First-principles data

According to GW (G0W0 from PBEsol), beta-cristobalite SiO2 (space group I-42d) (+1% biaxial strain in the (001) plane) has a calculated bandgap energy of 9.0 eV. When unstrained SiO2 (quartz, P3121) is measured, the band gap is 9.0 eV (approximate). According to DFT (LDA), ZrAg2Zn (space group Fm-3m, no. 225) has an average DOS within approximately ±0.2 eV of the Fermi level of 0.345 states/eV per atom, a ⟨v_F⟩ of 5.933 10⁵ m/s, a Voigt–Reuss–Hill shear modulus of 27.00 GPa, a Hill-averaged Young's modulus of 76.05 GPa, an elastic modulus C11 of 149.1 GPa and an elastic modulus C12 of 133.2 GPa. According to rev-vdW-DF2, B1 lead(II) telluride has a ν_H of 0.247, a longitudinal acoustic velocity (polycrystalline average) of 3.017 km s⁻¹, a polycrystalline transverse sound velocity of 1.749 km s⁻¹ and a Debye characteristic temperature from elastic data of 175.0 K. In experiments on it, the Poisson's ratio is 0.28 (rock salt, ultrasonic sound velocity), the longitudinal speed of sound is 2910 m/s, or 2.91 km/s (300 K, ultrasonic pulse-echo), the transverse speed of sound is 1600 m/s (NaCl type) and the Debye temperature is 130 K (calorimetric). At the DFT-PBEsol level, AlSb (space group F-43m) shows a volume per atom of 29 Å3/atom. Experimentally, AlSb (F-43m) has a volume of 28.86 Å³/atom (diffraction). According to DFT-PBEsol, YAlN2 (space group P3m1, no. 156) (pressurized to 1.5 GPa) has a calculated minimum direct energy gap of 2.455 eV. According to r²SCAN+rVV10, vacancy-ordered double perovskite Cs2TeCl6 (space group Fm-3m) has a conduction-band effective mass of 0.59 m₀. According to PBE+D3(BJ), LiAgGe (space group P63/mmc, no. 194) has an enthalpy of formation of -0.2 eV/atom. At the DFT (LDA) level, CaGaSiH (space group P3m1) (remark: doubtful: the gap is so narrow that the bands may be crossed or inverted) shows a calculated minimum direct energy gap of 1.114 eV.